At the PBEsol level, Hg2B (space group P-3m1) shows a volumetric mass density of 12.95 g/cm³, a mean NN distance of 2.563 angstrom, a lattice parameter a of 3.046 angstrom, a lattice constant c of 13.15 angstrom and a d$_{avg}$ (Hg site to first-shell neighbours) of 3.098 angstrom. At the PBEsol level, Mg$_{2}$MoO$_{5}$ (space group #63) shows a hole effective mass (harmonic mean over directions) of 1.739 m0. According to HSE06, BaSc2AgZn (space group I4mm) has a theoretical electronic band gap of 0.00 eV. At the PBEsol level, Hf$_{3}$Te$_{2}$Se (space group #155) shows a volume of 21.4 Å³ per atom. At the HSE06+BSE level, YHfSbO$_{6}$ (space group #149) shows a n$_{BSE}$(589 nm) of 2.074. According to PBEsol, Nb11Fe (space group Immm) has a volume of 16.8 Å³ per atom. According to optB88-vdW, Y$_{2}$Pd$_{2}$PBiO$_{2}$ (space group #99) (remark: doubtful: it includes the strain energy of another functional's geometry) has an enthalpy of formation of -1.92 eV/atom. According to B1WC, ordered Ga$_{0.75}$Al$_{0.25}$P$_{0.25}$Sb$_{0.75}$ (space group #8) (+2% biaxial strain in the (010) plane) has a theoretical minimum vertical band gap of 0.589 eV. According to HSE06, CaMg3Se4 (space group Cm) (at 2 GPa) has a theoretical minimum vertical band gap of 2.743 eV. According to BEEF-vdW, SrCo$_{2}$In$_{2}$ (space group #139) has an enthalpy of formation of 0.07 eV/atom. According to TM, HfCoNiSi3 (space group R3m) (+1% biaxial strain in the (0001) plane) has a density of states within about 0.2 eV of the Fermi energy of 0.357 states/eV per atom, a total energy per atom referenced to zero strain of 2.235 meV atom⁻¹ and an average in-plane stress (σ$_{xx}$ + σ$_{yy}$)/2 (tensile > 0) of 2.663 GPa. According to MGGAC, powellite (CaMoO$_{4}$) (+1% biaxial strain in the (110) plane, other dimensions held) has a theoretical minimum vertical band gap of 4.148 eV. Experiment gives unstrained CaMoO4 (tetragonal scheelite, I41/a) a band gap of 3.79 eV (powder, UV-vis diffuse reflectance). According to rVV10, Ta3MnS8 (space group R-3m) has a density of states within about 0.4 eV of the Fermi energy of 0.531 states/eV per atom, a DOS spin polarization near E$_{F}$ of -16.91 %, a VRH shear modulus G of 21.08 GPa, a VRH Young's modulus of 54.03 GPa, an elastic constant C$_{11}$ of 125.4 GPa and an elastic constant C$_{12}$ of 18.38 GPa. At the HSEsol level, VSe$_{4}$ (space group #124) shows a theoretical electronic band gap of 0.00 eV. According to PBEsol, Li2BaCaSb2 (space group P-3m1) (remark: doubtful: the gap is so narrow that the bands may be inverted) has an electron effective mass of 0.37 m0. At the PBEsol level, Ta$_{4}$Pd$_{3}$Pt$_{3}$ (space group #65) shows an isotropic aggregate V$_{P}$ of 4.598 km s⁻¹, an isotropic aggregate V$_{S}$ of 2.347 km s⁻¹ and an elastic Debye temperature θ$_{D}$ of 312.9 K.